Task: estimate the r2SCAN result for AlN (Fm-3m) (+0.8% uniaxial strain along [111]).
Answer: lattice parameter a 4.043 Å, ρ 4.119 g/cm3, mean NN distance 2.022 Å, shortest Al–neighbor distance in the first coordination shell 2.022 Å, first-shell Al bond distance (max.) 2.022 Å and mean transverse strain ε_trans -0.049 %
When unstrained AlN (Fm-3m) is measured, a = 4.045 Å (powder). When unstrained AlN (wurtzite, P63mc) is measured, the density is 3.26 g/cm³ (300 K).

Task: estimate the MS2 result for Mg2ZnSTe2 (Imm2).
Answer: formation energy per atom -0.87 eV atom⁻¹

Q: What does BLYP give for Sc4Zn3Mg (R-3m) (on the lattice of Sc4Zn3Al)?
A: The density of states within about 0.2 eV of the Fermi energy is 1.036 states/eV per atom.

Q: What does rVV10 give for FrInTe2 (P6_3/mmc) (on the lattice of FrLuTe2)?
A: The calculated band gap is 0.20 eV.

Task: estimate the r2SCAN result for Al4N3Sb (P3m1) (at 3 GPa).
Answer: density of states within about 0.2 eV of the Fermi energy 0.114 states/eV per atom

Task: estimate the PBEsol result for ordered Ga0.75Al0.25N (P3m1) (+2.4% biaxial strain in the (0001) plane).
Answer: calculated band gap 2.05 eV
Measurements on Ga0.75Al0.25N (alloy, P63mc) find a band gap of 3.95 eV (film, 106 nm, 300 K, spectroscopic ellipsometry).

Q: What does r2SCAN give for Hf2Zr2CN3 (P-3m1)?
A: The calculated band gap is 0.00 eV.

Task: estimate the MACE-MPA-0 (machine-learned potential) result for Hf2MoFe (Fm-3m).
Answer: vL (polycrystal) 4.776 km s⁻¹, polycrystalline transverse sound velocity 2.579 km s⁻¹ and Debye temperature from elastic wave velocities 333.1 K

Task: estimate the PET-OMAD-S (machine-learned potential) result for Rb2CaMgSb2 (P-4m2) (remark: without LO-TO splitting).
Answer: highest Γ-point phonon frequency 215 cm^-1

Task: estimate the PBEsol result for CaAg2SiSe4 (I-42m).
Answer: density of states within about 0.2 eV of the Fermi energy 0.024 states/eV per atom

Task: estimate the HSE06 result for NaMoAl2F6 (Fm-3m).
Answer: largest on-site spin moment 1.969 Bohr magnetons

Task: estimate the PBEsol result for Sr2AuP (R3m).
Answer: atomic volume 30.5 Å³ per atom